Simulation summary

Compound, Space group, Case, expt., Theory, Remark, Result
AsB3P2, No. 119, -, -, GFN1-xTB (tight binding), -, atomic volume 12.3 A^3/atom
MoSe4W, No. 187, +0.8% biaxial strain parallel to (0001), -, PBE+D3(BJ), -, lowest zone-centre optic mode frequency (negative when imaginary) 27.80 cm^-1
AlAsInSb, No. 25, external pressure of 2 GPa, -, GGA-PBEsol, -, atomic volume 22.0 A^3/atom
AsMn2P, No. 187, -, -, r²SCAN, -, "near-Fermi-level density of states (DOS, window half-width ≈ 0.2 eV) 0.508 states/eV per atom; ⟨v_F⟩ 4.063 10⁵ m/s; spin polarization near E_F -33.68 %; maximum atom-resolved spin moment 2.914 Bohr magnetons"
Mo3N2Zr, No. 38, external pressure of 15 GPa, -, PET-OMAD-S (machine-learned potential), -, atomic volume 12.2 A^3/atom
N5Nb4Ti, No. 139, -, -, MACE-MPA-0 (machine-learned potential), -, lowest zone-centre optic mode frequency (negative when imaginary) 46.13 cm^-1
AgCu5Sn2, No. 6, -0.5% biaxial strain parallel to (001), -, RPBE, -, "near-Fermi-level density of states (DOS, window half-width ≈ 0.2 eV) 0.253 states/eV per atom"
P2TaV, No. 123, -, -, PET-OMat-S (machine-learned potential), not the ground state, G_Hill 57.68 GPa; Young's modulus E in the Hill approximation 155.2 GPa; elastic stiffness coefficient c11 232.3 GPa; elastic stiffness coefficient c12 192.6 GPa; elastic stiffness coefficient c13 70.67 GPa; elastic stiffness coefficient c33 372.1 GPa
AgCrS2, R3m, -1.5% biaxial strain in the (0001) plane, -, PET-OMat-S (machine-learned potential), -, strain energy E_s 2.906 meV/atom; average of the two in-plane principal stresses (tension taken as positive) -1.716 GPa
As4S3Se3, -, "two-dimensional structure, uniaxial strain ε_xx = +1%, x ∥ shortest lattice vector", -, GGA-PBE, -, length of lattice vector b 11.69 angstrom; mean NN distance 2.332 angstrom; distance between the outermost atomic planes 2.753 angstrom; minimum first-shell distance around As 2.279 angstrom; maximum distance from As to its first-shell neighbors 2.453 angstrom; resulting in-plane strain in the transverse direction -0.219 %
Ni3RuSi8, No. 65, -, -, GGA-PBE, -, atomic volume 14.0 A^3/atom
cadmium indium telluride, No. 5, -, CdIn2Te4 (I-4): volume = 34.10 Å³/atom (diffraction), GGA-PBE, -, atomic volume 37.3 A^3/atom